Computed values

Compound & Space group & Case & Theory & Remark & Result & experiment \\
\hline
wulfenite (lead molybdate) & - & P = 9 GPa & r2SCAN & without LO-TO splitting & top zone-centre optical mode 898 cm-1 & PbMoO4 (tetragonal wulfenite, I41/a) at ambient pressure: highest zone-centre phonon 876 cm⁻¹ (powder, Raman spectroscopy) \\
K3MoO3F3 & R3 & - & MACE-MPA-0 (machine-learned potential) & - & B0 24 GPa & - \\
MgHf2Pt2 & Immm & - & AM05 & - & atomic volume 18.2 Å³/atom & - \\
Cd2ZnTe3 & P3m1 & -0.5% equibiaxial strain in (0001) & Stillinger-Weber (force field) & - & atomic volume 31.8 Å³/atom & - \\
AgHg2InTe3Se & Cm & - & HSE06 & - & atomic volume 33.2 Å³/atom & - \\
wurtsalt ZnZrN2 & P3m1 & P = 10 GPa & CAM-B3LYP & - & calculated band-gap energy 6.20 eV & - \\
Y2RhSi & Amm2 & - & LDA & - & atomic volume 20.6 Å³/atom & - \\
Ta2Nb3Ge & R-3m & - & PBEsol & - & atomic volume 17.4 Å³/atom & - \\